Simulation summary

According to HISS, TiV3C2 (P3m1) has a calculated energy band gap of 0.00 eV. At the HSE06 level, Cu2AgZn (Pm) shows a DOS within ~0.2 eV of EF of 0.212 states/eV per atom. According to PET-OMat-S (machine-learned potential), NbNiCo4 (F-43m) has an enthalpy of formation of -0.06 eV/atom. Experiment gives SrAg2Sn2 (I4/mmm) a volume of 25.58 Å³/atom (diffraction). At the PBEsol level, SrAg2Sn2 (I4/mmm) shows a cell volume per atom of 24.9 Å3/atom. According to r2SCAN, ordered ZrIn0.5Al0.5 (P4/mmm) (ε_biax = -0.5% in the (100) plane) has a frequency of the lowest Γ-point optical mode (negative values denote imaginary frequencies) of 103.9 cm^-1. According to r2SCAN, ordered AlAs0.5Sb0.5 (P-4m2) (-1.5% [110] uniaxial strain) has a calculated energy band gap of 1.01 eV. According to PBEsol+DMFT, Mn2PtB2 (Cmmm) has a maximum PM-phase persistent d-shell moment of 2.607 μB and a max. d-shell μ_inst of 3.043 μB. According to HSE06, ZnInAlSe4 (I-4) has a calculated energy band gap of 2.43 eV. At the PBEsol level, GeBiF5 (C2/c) shows a frequency of the lowest Γ-point optical mode (negative values denote imaginary frequencies) of -114.9 cm^-1, a direction-averaged optical dielectric constant of 3.059 and a n_avg (long-wavelength limit, mean over directions) of 1.749. According to PET-OMat-S (machine-learned potential), SnGeSi4 (P3m1) has a cell volume per atom of 23.3 Å3/atom. At the MS-B86bl level, ordered GaTe0.75Se0.25 (Pm) shows a calculated energy band gap of 0.35 eV. At the PBEsol level, ordered Sn0.125Ge0.125Si0.75 (Cm) shows an enthalpy of formation of 0.06 eV/atom.